crystal & space group & case & experiment & method & remark & result \\
\hline
MgB2SeS3 & Cm & +2.25% biaxial strain in the (100) plane & - & GGA-PBEsol & without LO-TO splitting & highest optical phonon frequency at Γ 758 cm^-1 \\
Ba4Hf3PbO12 & P4/mmm & - & - & r²SCAN & - & electron effective mass m* 0.50 m_e \\
rutile SnO2 & P42/mnm & at a pressure of 5 GPa & SnO2 (P42/mnm) at ambient pressure: band gap 3.6 eV (300 K, optical) & HSE06@PBE & - & calculated band gap 3.01 eV \\
rock-salt ZrC & Fm-3m & under uniaxial strain of -2% in the [111] direction & unstrained ZrC (Fm-3m): volume 12.98 Å³/atom (298 K, diffraction) & SG4 & - & V/N 12.6 Å³/atom \\
Cd2GeSiBi4 & I-4 & - & - & PET-MAD-S 1.6 (machine-learned potential) & metallic, and in good metals electrons carry most of the heat; the lattice part leaves out scattering by electrons, so may be too high & lowest optical phonon frequency at Γ (imaginary shown as negative) 25.66 cm^-1; direction-averaged lattice contribution to the thermal conductivity at room temperature 3.461 W m-1 K-1; lattice contribution to the thermal conductivity normal to the c axis at room temperature 3.547 W m-1 K-1; κ_L,c(300 K) 3.289 W m-1 K-1; lattice thermal conductivity (κ_xx + κ_yy + κ_zz)/3 at room temperature with one isotope per element 3.481 W m-1 K-1 \\
Ca2BeSbBi & Cmc21 & - & - & PET-OMAD-S+D3(BJ) (machine-learned potential) & - & compression modulus 46 GPa \\
BiSnAg4 & F-43m & - & - & r2SCAN-L & - & near-Fermi-level density of states (DOS, window half-width ≈ 0.2 eV) 0.392 states/eV per atom \\
MoTa4 & R-3m & - & - & HSE03 & - & lowest optical phonon frequency at Γ (imaginary shown as negative) 122.1 cm^-1 \\
CaScPt2Ga2 & P-3m1 & - & - & PET-MAD-S 1.6 (machine-learned potential) & - & compression modulus 81 GPa \\
InTlRb2O4 & P2/m & - & - & r²SCAN & - & lattice parameter along the a axis 5.921 Å; b 3.410 Å; c lattice constant 6.697 Å; density ρ 7.119 g/cm3; average nearest-neighbor distance 2.398 Å; lattice angle β of the conventional cell 107.1 deg \\
In2Cu2Ni3Co & Fmmm & - & - & r²SCAN & - & near-Fermi-level density of states (DOS, window half-width ≈ 0.4 eV) 0.510 states/eV per atom; DOS spin polarization near E_F -18.94 %; ω_max(Γ) of the simulation cell 263.8 cm^-1; maximum local spin moment 1.745 Bohr magnetons \\
Mo2RhCo & Pmmm & +3.6% uniaxial strain along [001] & - & PET-MAD-S 1.6 (machine-learned potential) & - & E(ε) − E(0) 16.39 meV/atom; uniaxial stress (+ tensile, − compressive) 10.66 GPa \\
Ir2CuCr3Zr6 & Cmmm & - & - & HSE & - & net magnetization 0.53 Bohr magnetons per atom \\
Zn2SiO4-III & Pnma & +1% biaxial strain in (010), no Poisson relaxation & - & r²SCAN & - & average nearest-neighbor distance 1.729 Å; shortest O–neighbor distance in the first coordination shell 1.632 Å; maximum first-shell O–neighbour separation r_max 1.637 Å \\
MnEuSbF & Pmmn & at a pressure of 3 GPa & MnEuSbF (P4/nmm) at ambient pressure: volume 21.93 Å³/atom (293 K, diffraction) & GGA-PBEsol & - & V/N 18.6 Å³/atom \\
PbSr3Se4 & P4/mmm & -0.5% (001) biaxial strain & - & r²SCAN & - & lowest optical phonon frequency at Γ (imaginary shown as negative) 25.06 cm^-1; mean electronic dielectric constant ε_∞ 6.865; mean long-wavelength refractive index 2.620 \\
ReNi8 & I4/mmm & - & - & HISS & - & near-Fermi-level density of states (DOS, window half-width ≈ 0.2 eV) 0.475 states/eV per atom \\
AlPtMo6 & Pm-3 & - & - & PET-OMAD-S (machine-learned potential) & - & arithmetic mean of the Voigt and Reuss shear moduli 128.5 GPa; polycrystalline Young's modulus (Hill) 328.6 GPa; C11 475.1 GPa; C12 134.5 GPa; C44 106.2 GPa; Voigt-Reuss-Hill Poisson ratio ν_VRH 0.279 \\
Mg3Sc4Hf & P4/mmm & - & - & GGA-PBEsol & - & V/N 22.7 Å³/atom \\
InAu2Ca & P4/mmm & - & - & GAM & - & near-Fermi-level density of states (DOS, window half-width ≈ 0.2 eV) 0.378 states/eV per atom; Fermi velocity averaged over the Fermi surface 8.752 10⁵ m/s; arithmetic mean of the Voigt and Reuss shear moduli 23.58 GPa; polycrystalline Young's modulus (Hill) 60.21 GPa; C11 76.32 GPa; C12 19.49 GPa \\
Ga3AlRh4Y2 & Amm2 & - & - & GGA-PBEsol & - & lowest optical phonon frequency at Γ (imaginary shown as negative) 63.77 cm^-1 \\
AgRb2CsF4 & Imm2 & - & - & PBEsol0 & doubtful: it includes the strain energy of another functional's geometry & ΔE_mix vs. Immm Cs3AgF4 and Immm Rb3AgF4 12.52 meV/atom \\
ordered Sc0.5In0.5N & P-3m1 & - & - & GGA-PBEsol & - & C13 100.2 GPa; C33 379.9 GPa; C44 108.9 GPa; Voigt-Reuss-Hill Poisson ratio ν_VRH 0.238; longitudinal wave velocity of the polycrystalline aggregate 7.421 km s⁻¹; transverse elastic wave velocity in the polycrystal 4.349 km s⁻¹ \\
ordered CdSe0.2Te0.8 & R3m & -3% biaxial strain in (0001), no Poisson relaxation & - & HSE & without LO-TO splitting & highest optical phonon frequency at Γ 197 cm^-1 \\
Cd2Ba & Fd-3m & - & - & SevenNet-0 (machine-learned potential) & - & E_f -0.33 eV/atom \\
Zn5MgSe6 & Cm & - & - & r2SCAN+D3(BJ) & - & E_f -0.92 eV/atom \\
Ga4As2BiP & I-4 & +1.6% biaxial strain in the (110) plane & - & vdW-DF2 & - & V/N 28.2 Å³/atom \\
LuK3BrCl5 & P1 & - & - & HSE & - & calculated E_g^dir 6.137 eV; arithmetic mean of the Voigt and Reuss shear moduli 6.60 GPa; polycrystalline Young's modulus (Hill) 17.23 GPa; Voigt-Reuss-Hill Poisson ratio ν_VRH 0.305; longitudinal wave velocity of the polycrystalline aggregate 2.943 km s⁻¹; transverse elastic wave velocity in the polycrystal 1.558 km s⁻¹ \\
ordered AlP0.75As0.25 & P3m1 & - & - & PBEsol+D3(BJ) & - & E_f -0.47 eV/atom \\
Pd5Mg & Cmmm & -1.2% (001) biaxial strain & - & PET-MAD-S 1.6 (machine-learned potential) & - & V/N 14.9 Å³/atom \\
WMoAgCs3O8 & P3m1 & - & - & HSE & - & E_f -1.92 eV/atom \\
cubic SiB6 & - & - & SiB6 (Pnnm): band gap 0.5 eV (approximate) & HSE & - & calculated band gap 0.48 eV \\